Benchmark for Ni7UO2(BO4)2(BO3)2 (Pnnm)

Volume. Calculations give 9.54 Å³/atom with r2SCAN+U. Experiment gives 9.52 Å³/atom (diffraction).